Computed values

compound, space group, case, functional, remark, result, experiment
Sr2HfSe4, Pbam, on the lattice of Sr2HfS4, DD-RSH-CAM, -, calculated smallest direct gap 1.829 eV, -
orthorhombic MoCoRh5Al, Pmmm, -, PET-OMat-S (machine-learned potential), -, bulk modulus 220 GPa, -
monoclinic In6SbAs5, Cm, -, PBEsol, -, energy of formation -0.1 eV per atom, -
monoclinic Zn2As3Br, C2/c, -, PET-MAD-S 1.6+D3(BJ) (machine-learned potential), -, shear modulus (Hill average) 29.76 GPa; Young's modulus (Hill average) 74.15 GPa; Poisson's ratio (Hill average) 0.246; longitudinal speed of sound in a polycrystal 4.031 km/s; transverse speed of sound in a polycrystal 2.341 km/s; elastic Debye temperature 275.2 K, -
YNiHgGe2, I-4m2, -, PBEsol+DMFT, -, largest lasting moment of a d shell in the paramagnet 0.044 μB; largest instantaneous moment of a d shell 0.945 μB; mass enhancement of the quasiparticles 1.152, -
YGaCO, P63mc, -, r²SCAN, -, energy of formation -1.5 eV per atom, -
CuPt-ordered InAlP2, R3m, -1% uniaxial strain along [0001], HSE06, -, calculated band gap 2.1 eV, "In0.5Al0.5P (zincblende random alloy, F-43m): smallest direct gap = 2.6 eV (film, low-temperature optical absorption)"
tetragonal silver zinc tin sulfide, I-42m, ε_biax = -0.5% in the (110) plane, HSE06, -, lowest optical phonon at the zone centre (negative if imaginary) 49.23 cm⁻¹, -
monoclinic KRbAg2ZrTe4, P2, -, r²SCAN, -, lowest optical phonon at the zone centre (negative if imaginary) 36.31 cm⁻¹, -
hexagonal MnPd5, P-62m, -, r2SCAN+rVV10, not the ground state, density of states within about 0.2 eV of the Fermi level 0.925 states/eV per atom; spin polarisation near the Fermi level -26.88 %; largest spin moment on one atom 4.288 μB, -
WRu2Ga, Fm-3m, -, r²SCAN, -, calculated band gap 0.0 eV, -
rhombohedral Hg4Se3Te, R3m, -, Stillinger-Weber (force field), without LO-TO splitting, top optical phonon 212 cm⁻¹, -
cubic HfZrMoIr, F-43m, -, AM05, -, density of states within about 0.2 eV of the Fermi level 0.871 states/eV per atom; mean Fermi velocity 3.747 10⁵ m/s, -
tetragonal AgCaSbO4, I-4, -, PBEsol+D3(BJ), -, calculated band gap 1.0 eV, -
triclinic scandium dioxide, P-1, "under uniaxial strain of +3% in the [001] direction, other dimensions fixed", r²SCAN, -, mean distance to the nearest neighbour 1.918 Å; shortest distance from Sc to its first shell of neighbours 2.045 Å; longest distance from Sc to its first shell of neighbours 2.325 Å, -
cubic SrLaFe2O6, Fm-3m, -, r2SCAN+SOC, -, net moment 0.8 μB per atom, -
tetragonal Cs2VOF5, I4mm, -, MACE-MPA-0 (machine-learned potential), -, elastic constant C44 0.82 GPa; Poisson's ratio (Hill average) 0.400; longitudinal speed of sound in a polycrystal 2.165 km/s; transverse speed of sound in a polycrystal 0.884 km/s; elastic Debye temperature 104.8 K, -
monoclinic Ni4InSb, C2/m, constrained to the Ni4AgSb lattice, r²SCAN, -, density of states within about 0.2 eV of the Fermi level 0.622 states/eV per atom, -
rhombohedral InAl4P4Sb, R3m, -, LDA, -, volume 22 Å³ per atom, -
tetragonal YAu2Ge2, I4/mmm, 9 GPa, PET-OMat-S (machine-learned potential), -, volume 19 Å³ per atom, -
trigonal WMo2S5Te, P3m1, ε_biax = +1% in the (0001) plane, LDA, -, volume 18 Å³ per atom, -
hexagonal Ta4Cr3, P6/mmm, under uniaxial strain of +2.4% in the [0001] direction, HISS+SOC, -, calculated band gap 0.0 eV, -
NaCl-type indium monotelluride, -, -, WC, -, density of states within about 0.2 eV of the Fermi level 0.487 states/eV per atom; mean Fermi velocity 9.630 10⁵ m/s, -
hexagonal CsNaS, P6_3/mmc, -, PET-OMAD-S (machine-learned potential), -, elastic constant C44 12.62 GPa; Poisson's ratio (Hill average) 0.253; longitudinal speed of sound in a polycrystal 3.316 km/s; transverse speed of sound in a polycrystal 1.906 km/s; elastic Debye temperature 200.4 K, -
cubic Ba3Ca, Pm-3m, constrained to the Ba3Sr lattice, PBEsol, -, "density of states within about 0.2 eV of the Fermi level 1.912 states/eV per atom; mean Fermi velocity 1.915 10⁵ m/s; Drude plasma energy (mean over directions) 2.163 eV; resistivity times mean free path, ρλ (mean over directions) 20.64 10⁻¹⁶ Ω m²", -
rhombohedral FrBe2BO3F2, R32, -, PET-MAD-S 1.6 (machine-learned potential), -, volume 14 Å³ per atom, -
chalcopyrite silver aluminum selenide, I-42d, under uniaxial strain of -1% in the [001] direction, PBEsol, without LO-TO splitting, top optical phonon 355 cm⁻¹, -
trigonal SrRu2O6, P-31m, ε_biax = -0.8% in the (10-10) plane, GAM, -, "energy relative to the unstrained cell 0.910 meV/atom; mean in-plane stress, positive in tension -0.977 GPa", -
cubic Sr2RuAlO6, Fm-3m, -, HSE12s, not the ground state, lowest optical phonon at the zone centre (negative if imaginary) 57.71 cm⁻¹, -
rhombohedral ScZrPSe, R3m, -, PBEsol, -, bulk modulus 109 GPa, -
Ca5As5P3, Cm, -, optPBE-vdW, doubtful, hole mass (harmonic mean over directions) 0.581 m_e, -
orthorhombic ScHfNO2, I2_12_12_1, -, r²SCAN, -, calculated smallest direct gap 3.146 eV, -